First-principles data

Crystal; Symmetry; Case; Theory; Remark; Result; experiment
BaPd3; R-3m; -; r2SCAN meta-GGA; the magnetic order is undecided; magnetization M 0.06 μB/atom; -
La2Rh2Pb; Cmmm; -; r2SCAN meta-GGA; -; "ρ 9.29 g cm⁻³; energy relative to the most stable decomposition products 0 meV atom⁻¹; cohesion energy 5.09 eV atom⁻¹; D(E_F) 0.61 per eV per atom"; -
hexagonal Cd2CuCa2P3; P-6m2, No. 187; -; r2SCAN+rVV10; -; average volume per atom 21.1 A^3/atom; -
rhombohedral ScTlSe2; R-3m, No. 166; (0001) facet; r2SCAN+rVV10; -; surface formation energy 0.34 J/m2; -
trigonal EuSi2S2; P-3m1, No. 164; -; r2SCAN meta-GGA; -; "ρ 3.81 g cm⁻³; cohesion energy 4.59 eV atom⁻¹; D(E_F) 0.417 per eV per atom"; -
tetragonal PdAcSi3; I4mm, No. 107; (100) facet; r2SCAN meta-GGA; -; workfunction 3.58 eV; -
Li2(OH)I; Pnma; -; DD-r2SCANH with spin-orbit coupling; -; bandgap difference (lowest direct − fundamental, DD-r2SCANH) 0.00 eV; -
Pt2BeZn; Fm-3m; (100) surface; DFT (PBE); -; workfunction 4.29 eV; -
Sr3CaTiO6; R-3c; -; r2SCAN meta-GGA; -; heat of formation -3.23 eV atom⁻¹; -
tetragonal yttrium oxide chloride; P4/nmm, No. 129; -; r2SCAN meta-GGA; -; heat of formation -3.42 eV atom⁻¹; formation enthalpy = -1005 kJ/mol (powder, 298 K, solution calorimetry in 4 N HCl)
PbSnF8; Pmma; -; HSE06 hybrid DFT; -; calculated minimum vertical gap between the valence and conduction bands 4.15 eV; -
Si: silicon with 2 P added and 1 Si removed, structure ddecb9; -; -; PBEsol; -; energy referenced to the starting point 0.56 eV; -
NaAs4O6I; P6/mmm; -; HSE06 hybrid DFT; -; calculated bandgap energy 3.62 eV; -
Na4Ru(NO2)6·H2O; C2/c; -; r2SCAN meta-GGA; -; "ρ 2.65 g cm⁻³; energy relative to the most stable decomposition products 100 meV atom⁻¹; cohesion energy 3.98 eV atom⁻¹"; -
hole in corundum-structured Ga2O3 under strains of +3% and −1.8%; -; -; PBEsol with a tuned U; -; "self-trapping energy 0.546 eV; hopping barrier 0.402 eV; optical depth of the trap 2.20 eV"; -
antifluorite Rh2As; -; (111) facet; RPBE; -; "ΔE_H (RPBE) 0.24 eV; RPBE E_ad(CH3) 1.03 eV; RPBE adsorption energy of H relative to that of CH3 -0.79 eV"; -